Simulation summary

With MS2, we obtain for a 2D form of FeTe a largest spin moment on one atom of 1.894 μB. With DFT (PBE), we obtain for cubic Sr2CoWS6 (Fm-3m) (at a pressure of 8 GPa) a largest spin moment on one atom of 0.756 μB. With r2SCAN meta-GGA, we obtain for NiAs-type MnSe (P63/mmc) a largest spin moment on one atom of 4.292 μB. With optB88-vdW, we obtain for monoclinic VCl2 (C2/m) a largest spin moment on one atom of 2.506 μB. In the lab, Ba2LuRuO6 (Fm-3m) shows an ordered moment of 2.06 μB (for Ru, by neutron diffraction). Calculations on double perovskite Ba2LuRuO6 with DFT (PBE) (remark: not the ground state) yield a largest spin moment on one atom of 1.928 μB. With DFT (PBE), we obtain for tetragonal MnCdGa4 (I4/mcm) a largest spin moment on one atom of 2.780 μB. Calculations on LaGdV2O6 (P4/mmm) with r2SCAN meta-GGA (remark: not the ground state) yield a largest spin moment on one atom of 6.959 μB. Measurements on CoTiO3 (R-3) find an ordered moment of 3.08 μB (for Co, at 1.5 K, by neutron diffraction, on a powder). Calculations on rhombohedral CoTiO3 (R-3) with r2SCAN meta-GGA yield a largest spin moment on one atom of 2.660 μB. With DFT (PBE), we obtain for monoclinic NbTi3O8 (C2/m) ((001) biaxial strain, ε = +1.5%) a largest spin moment on one atom of 0.190 μB, an energy relative to the unstrained cell of 4.313 meV/atom and a mean in-plane stress, positive in tension of 4.419 GPa. With DFT (PBEsol), we obtain for antiperovskite MgCo3C a largest spin moment on one atom of 0.366 μB. With SCAN, we obtain for monoclinic TaVS5 (Pm) (at a pressure of 0.5 GPa) (remark: doubtful) a largest spin moment on one atom of 1.005 μB. Calculations on orthorhombic MgFeO2 (Pmmm) ((001) biaxial strain, ε = -0.5%) with r2SCAN meta-GGA yield a largest spin moment on one atom of 3.518 μB. With DFT (PBEsol), we obtain for orthorhombic Ti3VO8 (Cmmm) (under biaxial strain of +2.4% in the (001) plane, other dimensions fixed) a largest spin moment on one atom of 0.831 μB and a mean in-plane stress, positive in tension of 9.940 GPa. Calculations on V9Fe3Ga4 (Pm) with DFT (PBE) yield a largest spin moment on one atom of 0.020 μB. Experiment gives unstrained Cr2TeO6 (tetragonal, P42/mnm) an ordered moment of 2.5 μB (for Cr, neutron diffraction). With DFT (PBE), we obtain for tetragonal Cr2TeO6 (P42/mnm) ((001) biaxial strain, ε = +1.5%) (remark: not the ground state) a largest spin moment on one atom of 2.766 μB and a mean in-plane stress, positive in tension of 4.928 GPa. With HSEsol, we obtain for perovskite RbMnF3 (Pm-3m) a largest spin moment on one atom of 4.600 μB.